DFT results

r2SCAN+D3(BJ) run on Hf3ZrSe8 (C2/m), +1% biaxial strain in the (100) plane finished: calculated minimum direct energy gap = 0.931 eV
PET-MAD-S 1.6 (machine-learned potential) run on Y3ScIn4B4N12 (P3m1) (remark: without LO-TO splitting) finished: highest optical phonon frequency at Γ = 1057 1/cm
PBEsol run on alpha-ditungsten carbide (P-3m1) finished: D_calc = 17.04 g/cm³, average nearest-neighbor distance ⟨dNN⟩ = 2.113 Å, a-axis lattice constant = 3.032 Å, unit-cell parameter c = 4.649 Å, minimum nearest-neighbour distance for W = 2.113 Å; vs expt.: density 17.34 g/cm³ (Mo2C type, x-ray), a = 3.001, c = 4.728 Å (α, C6 type, at 33.3 at.% C)
LDA run on La2Ag4ZnGa (R-3m) finished: formation energy = -0.21 eV/atom
PBEsol run on Pb2ZrSnO6 (Amm2), +1% biaxial strain in the (001) plane finished: a-axis lattice constant = 4.168 Å, lattice parameter b = 8.292 Å, unit-cell parameter c = 8.237 Å, D_calc = 8.402 g/cm³, average nearest-neighbor distance ⟨dNN⟩ = 2.142 Å, shortest Sn–neighbor distance in the first coordination shell = 1.997 Å
PBE run on PtAgCu2 (R-3m), +1.6% uniaxial strain along [0001], other dimensions held finished: density of states within about 0.2 eV of the Fermi energy = 0.374 states/eV per atom, uniaxial stress σ (positive in tension) = 3.470 GPa
MACE-MPA-0 (machine-learned potential) run on InAlSb2 (P-4m2), -1.5% biaxial strain in the (001) plane finished: energy relative to the unstrained structure = 2.588 meV/atom, mean in-plane stress σ∥ (positive = tensile) = -0.852 GPa
GFN1-xTB (tight binding) run on GeSi2N4 (Cc), -2.25% biaxial strain in the (001) plane, other dimensions held finished: CBM effective mass = 0.82 m_0
r2SCAN+D4 run on SrMg (Pm-3m) finished: density of states within about 0.2 eV of the Fermi energy = 0.872 states/eV per atom, mean Fermi speed = 5.213 10⁵ m/s
LDA run on Cs3ScI6 (Fm-3m) (remark: doubtful: it includes the strain energy of another functional's geometry) finished: formation energy = -1.66 eV/atom
SevenNet-0 (machine-learned potential) run on In2AgSn (P-3m1) (remark: doubtful: it relaxed to a cell whose proportions differ from the given one's by over 8%) finished: formation energy = 0.02 eV/atom
PBE run on Mn3NiP2 (Pmc2_1) finished: formation energy = -0.54 eV/atom
LDA run on BaSrRu2O6 (P4/mmm), -4.5% biaxial strain in the (001) plane (remark: doubtful) finished: net magnetic moment μ = 0.00 Bohr magnetons per atom
LDA run on BaPbRu2O6 (Imm2) (remark: doubtful: it includes the strain energy of another functional's geometry) finished: formation energy = -1.66 eV/atom
rVV10 run on silicon carbide (P-6m2) finished: a-axis lattice constant = 3.303 Å, unit-cell parameter c = 14.75 Å, D_calc = 1.911 g/cm³, average nearest-neighbor distance ⟨dNN⟩ = 1.907 Å, minimum nearest-neighbour distance for Si = 1.907 Å; vs expt.: SiC (4-layer polytype, P63mc): density 3.21 g/cm³ (ceramic, sintered, mixed 4H/6H, powder with 0.6 wt% O)
PBE run on NaGa4 (I4/mmm) finished: atomic volume = 21.1 Å3/atom; vs expt.: volume 19.96 Å³/atom (diffraction)
r2SCAN run on PtPd2NiGe4 (Pm), -1.5% biaxial strain in the (001) plane finished: calculated band gap = 0.00 eV
PBE run on HfMoCN (Pm) (remark: doubtful: it includes the strain energy of another functional's geometry) finished: formation energy = -0.58 eV/atom
PBEsol0 run on LaBiAl2O6 (P-3m1) finished: calculated minimum direct energy gap = 4.333 eV
r2SCAN+rVV10 run on MoReS2Se2 (P-6m2) finished: net magnetic moment μ = 0.13 Bohr magnetons per atom
PET-OMat-S (machine-learned potential) run on Mn2SeTe (P-6m2), -1% biaxial strain in the (11-20) plane finished: atomic volume = 20.9 Å3/atom
PBEsol run on SnGe2SiO8 (C2/m), +0.5% biaxial strain in the (001) plane finished: CBM effective mass = 0.25 m_0
revPBE run on MoCrSi2 (P2_1), -0.8% biaxial strain in the (001) plane finished: density of states within about 0.2 eV of the Fermi energy = 0.848 states/eV per atom, near-EF spin polarization = 10.68 %
PBEsol run on SnSiO4 (P21), +1.5% uniaxial strain along [001] finished: CBM effective mass = 0.60 m_0